Simulation summary

With r2SCAN+SOC, we obtain for Hf3VAl2C2 (P3m1) (remark: doubtful: the average over energy may be far from the value at the Fermi level itself, and can even change the other way) a density of electronic states g(E) within roughly 0.2 eV on either side of the Fermi level of 0.419 states/eV per atom. Calculations on Al$_{2}$GaN$_{3}$ (I4/mmm) (+1.6% (001) biaxial strain) with DFT (PBEsol) yield a strain energy per atom of 5.786 meV/atom and an average of the two in-plane principal stresses (tension taken as positive) of 6.540 GPa. Calculations on molybdenum (Mo) (Im-3m) (-0.5% [110] uniaxial strain) with LDA (VWN) yield a density of electronic states g(E) within roughly 0.2 eV on either side of the Fermi level of 0.633 states/eV per atom, a ⟨v$_{F}$⟩ of 7.879 10⁵ m/s, an orientationally averaged unscreened plasma frequency of 8.694 eV and a ρ$_{0λ}$ averaged over transport directions of 5.968 10⁻¹⁶ Ω m². As measured, Mo (Im-3m) has a product of resistivity and mean free path of 7.7 10⁻¹⁶ Ω m² (film, 295 K, by Fuchs' model, Fuchs-Sondheimer fit of resistivity against thickness). As measured, unstrained Mo (Im-3m) has a plasma energy of 5.78 eV (from infrared Drude fit, optical). With DFT (LDA), we obtain for SnTl$_{2}$ZnP$_{4}$ (I-42m) a V/N of 24.0 A^3/atom. With DFT (r2SCAN), we obtain for SrMg2InSn (I4mm) (+3.6% shear strain between [110] and [001]) (remark: without LO-TO splitting) a highest-frequency Γ mode without LO–TO splitting of 236 cm-1. Calculations on CdCu$_{2}$GeSSe$_{3}$ (Cm) with LAK yield an orientationally averaged effective hole mass (harmonic average) of 0.273 m₀. With r2SCANh, we obtain for zinc-blende aluminum phosphide (-0.5% (110) biaxial strain) a calculated direct band gap of 4.535 eV, a strain energy per atom of 0.645 meV/atom and an average of the two in-plane principal stresses (tension taken as positive) of -0.976 GPa. Experimentally, unstrained AlP (F-43m) has a smallest direct gap of 3.62 eV. Calculations on Lu$_{3}$LaSe$_{4}$F$_{4}$ (Imm2) with DFT (PBEsol) yield a formation energy per atom of -2.79 eV per atom.